* BiTeF (P63mc), (0001) biaxial strain, ε = -1%: PBE0-1/3+SOC computed smallest direct gap 2.370 eV, energy relative to the unstrained cell 1.458 meV/atom, mean in-plane stress, positive in tension -0.819 GPa
* In2AlPSb2 (Cm): HSE06 computed smallest direct gap 0.938 eV
* NaScO2 (I-42d): PBEsol computed smallest direct gap 3.982 eV
* K4SnGeSe2Te2 (Pm): revM06 computed smallest direct gap 3.010 eV
* Ba2Lu2O5 (P4/mmm): HSE06 computed smallest direct gap 3.443 eV
* ordered Cd0.5Zn0.5S (P-4m2): evGW@r2SCAN computed smallest direct gap 2.986 eV
* Ag2CdI4 (I-42m): r2SCAN computed smallest direct gap 2.276 eV
* Sn5S4Te (C2/m), on the lattice of Pb5S4Te: HSEsol (remark: doubtful: the gap is so narrow that the bands may be crossed or inverted) computed smallest direct gap 0.041 eV
* Cu2HgSiSTe2Se (Cm), +1.2% shear strain between [001] and [010]: WC (remark: doubtful: the gap is so narrow that the bands may be crossed or inverted) computed smallest direct gap 0.102 eV
* Zr3Pt4Sb4 (I-42m): r2SCAN computed smallest direct gap 1.614 eV
* Cu2ZnPbSe4 (I-4), at 2 GPa: HISS (remark: doubtful) computed smallest direct gap 0.586 eV
* CuGa2AsS2 (I-4m2): rSCAN computed smallest direct gap 0.351 eV
* wurtzite ZnTe, P = 0.5 GPa: HSEsol computed smallest direct gap 2.176 eV; vs experiment: ZnTe (P63mc): band gap 2.3 eV (nanostructure, micro-photoluminescence of single nanowires at room temperature)
* ScAlWO6 (P-31c): LDA computed smallest direct gap 2.815 eV
* K2LaBiTe4 (P2/m): HSE06 computed smallest direct gap 2.203 eV
* ordered Mg0.5Zn0.5SiSb1.5P0.5 (P1), +0.8% strain applied along the [001] axis: revTPSS computed smallest direct gap 0.785 eV
* AlPSiSe (P3m1), on the lattice of AlAsSiSe: HSE06+D3(BJ) computed smallest direct gap 1.996 eV
* NaLiSO4 (I-4): SCAN0 computed smallest direct gap 8.870 eV
* beta-GaS (P63/mmc), -1.5% strain applied along the [0001] axis: HSE06+D3(BJ) computed smallest direct gap 2.640 eV; vs experiment: unstrained GaS (P63/mmc): smallest direct gap 2.83 eV (single crystal, 298 K, E0 reflection peak at zone centre, possibly excitonic, same for both polarizations)
* AgCuAl2O4 (P-6m2), (0001) biaxial strain, ε = -1.2%: PBEsol+D3(BJ) computed smallest direct gap 1.921 eV
* rock-salt MgO, shear strain of +3% between the [001] and [110] directions: HSE06 computed smallest direct gap 6.390 eV; vs experiment: unstrained MgO (magnesia, Fm-3m): band gap 7.8 eV
* AuGaTe2 (P1), (001) biaxial strain, ε = +0.5%: TASK computed smallest direct gap 1.240 eV
* In3TaS4 (I-43m): HSE06 computed smallest direct gap 2.833 eV
* CsAcF4 (P4/mmm), +3% strain applied along the [001] axis: PBEsol computed smallest direct gap 6.281 eV
* ScAuGe (F-43m), +1.6% uniaxial strain along [111], other dimensions held: evGW0@r2SCAN computed smallest direct gap 0.812 eV
* SiO2 (C2), +1.5% uniaxial strain along [100], other dimensions held: PBE0 computed smallest direct gap 8.260 eV; vs experiment: unstrained SiO2 (P42/mnm): optical gap 8.75 eV (single crystal, 290 K, optical absorption threshold)
* ordered Y2In0.5Ga0.5N3 (P2/m), using the Sc4InGaN6 cell parameters: rev-vdW-DF2 computed smallest direct gap 0.958 eV
* InAlMo2O8 (P-3m1), +0.5% biaxial strain in the (0001) plane: PBEsol computed smallest direct gap 3.149 eV
* LuIn2AuO6 (P-1): HSE06 computed smallest direct gap 3.385 eV, shear modulus (Hill average) 56.05 GPa, Young's modulus (Hill average) 144.8 GPa, Poisson's ratio (Hill average) 0.292, longitudinal speed of sound in a polycrystal 4.595 km/s, transverse speed of sound in a polycrystal 2.492 km/s
* Sn2PtS3Se3 (P3m1), -1.2% strain applied along the [0001] axis: HSE06+D3(BJ) computed smallest direct gap 1.987 eV, energy relative to the unstrained cell 0.396 meV/atom, uniaxial stress, positive in tension -0.426 GPa
* SbSe2S3F (P1), using the AsSe2S3F cell parameters: evGW0@r2SCAN computed smallest direct gap 1.974 eV
* SrGaScS4 (P4/nbm), using the SrGaAlS4 cell parameters: r2SCAN0 computed smallest direct gap 5.070 eV